{"compound": "orthorhombic AuO₂", "space_group": "Fmmm", "method": "LAK", "theoretical band gap [eV]": 0.0}
{"compound": "trigonal Pt₃In₅Al", "space_group": "P3m1", "method": "DFT-PBE", "theoretical band gap [eV]": 0.0}
{"compound": "zinc-blende InAs", "space_group": "F-43m", "system": "+2% biaxial strain in the (001) plane, other dimensions held", "expt.": "unstrained InAs (cubic, F-43m): band gap 0.36 eV (300 K)", "method": "DFT (LDA)", "theoretical band gap [eV]": 0.0}
{"compound": "MgTiO3", "space_group": "P4mm", "expt.": "MgTiO3 (R-3): band gap 3.7 eV (298 K)", "method": "GW (G₀W₀@PBE)", "theoretical band gap [eV]": 4.6}
{"compound": "γ-CuBr", "space_group": "F-43m", "system": "+1% biaxial strain in the (001) plane", "expt.": "unstrained CuBr (F-43m): band gap 3.07 eV (1.6 K)", "method": "GFN1-xTB (tight binding)", "theoretical band gap [eV]": 2.2}
{"compound": "cubic K3Bi", "space_group": "Fm-3m", "method": "WC", "theoretical band gap [eV]": 0.3}
{"compound": "rhombohedral ZrSi₅C₄Ge₂", "space_group": "R3", "method": "DFT-PBEsol", "theoretical band gap [eV]": 0.5}
{"compound": "monoclinic ordered WS₁.₂₅Te₀.₇₅", "space_group": "Pm", "system": "at 3 GPa", "method": "DFT (LDA)", "theoretical band gap [eV]": 0.3}
{"compound": "Sr2HfZrO6", "space_group": "Pmm2", "method": "PBE0@PBE", "theoretical band gap [eV]": 6.1}
{"compound": "trigonal YSc₂N₃", "space_group": "P-3m1", "system": "+1% biaxial strain in the (0001) plane", "method": "DFT (LDA)", "theoretical band gap [eV]": 0.0}
{"compound": "tetragonal SrHfO₃", "space_group": "P4/mbm", "expt.": "SrHfO3 (cubic perovskite, Pm-3m): band gap 6.1 eV", "method": "PBE0@PBE", "theoretical band gap [eV]": 6.2}
{"compound": "orthorhombic ScCoH₂", "space_group": "Pmmm", "method": "DFT-PBE", "theoretical band gap [eV]": 0.0}
{"compound": "monoclinic MoSeS", "space_group": "C2/m", "system": "+1% biaxial strain in the (100) plane", "expt.": "MoSeS (P3m1): optical gap 1.78 eV (film, 1 layer, 0 K, photoluminescence of the neutral exciton)", "method": "r2SCAN+rVV10", "theoretical band gap [eV]": 0.9}
{"compound": "cubic MgO", "space_group": "Fm-3m", "system": "-2.4% uniaxial strain along [111], other dimensions held", "expt.": "unstrained MgO (rock-salt, Fm-3m): band gap 7.8 eV (approximate)", "method": "GW (G₀W₀@PBE)", "theoretical band gap [eV]": 7.8}
{"compound": "monoclinic YSc₂AlN₄", "space_group": "Cm", "system": "+1% biaxial strain in the (001) plane", "method": "PBE+rVV10L", "theoretical band gap [eV]": 0.3}
{"compound": "tetragonal Zr₂TiMoN₄", "space_group": "I-4m2", "system": "+2% biaxial strain in the (001) plane, other dimensions held", "method": "DFT-r2SCAN", "theoretical band gap [eV]": 0.0}